Calculated properties

When LuB4 (lutetium tetraboride) (P4/mbm) is calculated with DFT-r2SCAN, the theoretical band gap is 0.00 eV. We ran DFT-PBEsol on α-elemental tin (under uniaxial strain of +3% in the [111] direction, other dimensions fixed) and found that its theoretical band gap is 0.00 eV. In the lab, unstrained Sn (α (gray tin), Fd-3m) shows a band gap of 0.0 eV (zero-gap). When a two-dimensional (2D) nanosheet of GeS (germanium(II) sulfide) is calculated with HSE06@PBE, the VBM depth below vacuum is 4.84 eV. We ran DFT-PBEsol on RuPbBa2O6 (C2/m) (remark: doubtful: it includes the strain energy of another functional's geometry) and found that its heat of formation is -1.69 eV atom⁻¹. We ran GFN1-xTB (tight binding) on wurtzite Si0.5Ge0.5 (-2% axial strain in the [1-100] direction) and found that its volume per atom is 22.9 Å³/atom. We ran DFT (LDA) on WTaN2 (Pmm2) and found that its density of states N(E) averaged over approximately E_F ± 0.2 eV is 0.399 states/eV per atom and its average electron speed at the Fermi level is 5.060 10⁵ m/s. We ran DFT-r2SCAN on GaIn3O6 (R-3) and found that its shear modulus (VRH average) is 70.49 GPa, its VRH Young's modulus is 182.1 GPa, its second-order elastic constant C11 is 304.6 GPa, its second-order elastic constant C12 is 135.4 GPa and its second-order elastic constant C13 is 79.11 GPa. We ran HSE06@PBE on ordered W0.25Mo0.75O3 (Pm) ((001)-plane biaxial strain: +2%) and found that its theoretical band gap is 3.27 eV. We ran PBE+U on VNaRbO3 (Cmcm) and found that its maximum local spin moment is 1.060 Bohr magnetons. When AlInAsSb (Pmm2) is calculated with DFT (LDA), the lowest optical phonon frequency at Γ (imaginary shown as negative) is 57.67 cm^-1. When Al2GaSb3 (Cc) is calculated with PBEsol+D3(BJ) (remark: doubtful: it includes the strain energy of another functional's geometry), the heat of formation is -0.05 eV atom⁻¹. When In2S2Se (P-3m1) is calculated with DFT-HSE06, the theoretical band gap is 0.00 eV. When GeBi2Te4 (I-4m2) is calculated with GFN1-xTB (tight binding), the volume per atom is 29.2 Å³/atom. In the lab, GeBi2Te4 (R-3m) shows a volume of 29.61 Å³/atom (diffraction). We ran DFT-PBEsol on Cr2CN (P-6m2) ((10-10)-plane biaxial strain: +1.2%) and found that its unit-cell edge length c is 10.44 Å, its ρ_calc is 6.680 g/cm3, its ⟨d_NN⟩ is 2.009 Å, its shortest bond length from Cr to its first coordination sphere is 1.991 Å, its longest Cr–neighbour distance in the first coordination sphere is 2.036 Å and its out-of-plane strain normal to (10-10) is -0.627 %. We ran SevenNet-0 (machine-learned potential) on CrAgRb2F6 (Fm-3m) (-2% axial strain in the [110] direction) and found that its strain energy E_s is 0.737 meV/atom and its uniaxial tensile stress (negative in compression) is -0.688 GPa. When CuSO4 (F-43m) is calculated with DFT-PBE, the volume per atom is 20.6 Å³/atom. As measured, CuSO4 (Pnma) has a volume of 11.30 Å³/atom (diffraction). When Ag2CuSn (Pm) is calculated with DFT-PBE, the heat of formation is 0.04 eV atom⁻¹. When CrTiNbN3 (P3m1) is calculated with DFT (LDA) (remark: doubtful), the density of states N(E) averaged over approximately E_F ± 0.4 eV is 0.818 states/eV per atom. When ordered Mg0.5Zn0.5Te (P-4m2) ((001)-plane biaxial strain: +3%) is calculated with DFT-PBE, the strain energy E_s is 7.650 meV/atom and the mean biaxial stress (tension positive) is 1.284 GPa. When Cu2ZnSnS4 (I-42m) (-1.6% uniaxial strain along [001]) is calculated with MACE-MPA-0+D3(BJ) (machine-learned potential), the strain energy E_s is 0.607 meV/atom and the uniaxial tensile stress (negative in compression) is -0.617 GPa. When antiperovskite AlTi3N (3 GPa) is calculated with PBEsol+U (remark: without LO-TO splitting), the highest phonon wavenumber at q = 0 (without LO–TO splitting) is 651 cm^-1. We ran DFT (LDA) on cubic sodium metatantalate (Pm-3m) ([110]–[001] shear strain: +4.5%) and found that its CBM effective mass is 0.41 m_0. When Pt10AuAlP2 (Pmmm) (+0.75% biaxial strain in the (001) plane) is calculated with DFT-PBE, the a-axis lattice constant is 3.940 Å, the length of lattice vector b is 7.142 Å, the unit-cell edge length c is 7.819 Å, the ρ_calc is 16.88 g/cm3, the ⟨d_NN⟩ is 2.518 Å and the shortest bond length from Au to its first coordination sphere is 2.880 Å. We ran DFT-PBE on ZnSiO3 (zinc metasilicate) (Cm) (remark: doubtful) and found that its orientationally averaged effective hole mass (harmonic average) is 1.446 m_0. When Ga3InSe2S2 (P3m1) ((0001)-plane biaxial strain: -2.25%) is calculated with MACE-MPA-0+D3(BJ) (machine-learned potential), the strain energy E_s is 9.373 meV/atom and the mean biaxial stress (tension positive) is -2.901 GPa. When MoNbSnSe6 (P3m1) (2 GPa) is calculated with vdW-DF-cx, the volume per atom is 21.8 Å³/atom. We ran DFT-PBE on AlCNi3 (Pm-3m) and found that its ρ_calc is 6.650 g/cm3, its ⟨d_NN⟩ is 2.043 Å, its a-axis lattice constant is 3.773 Å and its mean distance between the aluminum site and the 12 closest atoms is 2.668 Å. We ran DFT-PBE on CaSrNCl (R3m) and found that its second-order elastic constant C33 is 95.89 GPa and its second-order elastic constant C44 is 26.83 GPa. When GaBNP (P-6m2) is calculated with PET-OMAD-S+D3(BJ) (machine-learned potential), the heat of formation is -0.06 eV atom⁻¹. We ran DFT-PBEsol on Al2Co4NbTi (R-3m) (remark: doubtful: it includes the strain energy of another functional's geometry) and found that its heat of formation is -0.52 eV atom⁻¹. When Si4C3Ge (Amm2) is calculated with DFT (LDA), the density of states N(E) averaged over approximately E_F ± 0.2 eV is 0.105 states/eV per atom. When Li3Cr2NiO6 (C2/m) is calculated with PBE+U, the theoretical k-mesh bandgap (can be wider than the actual bandgap, values under 0.1 eV given as 0) is 0.00 eV.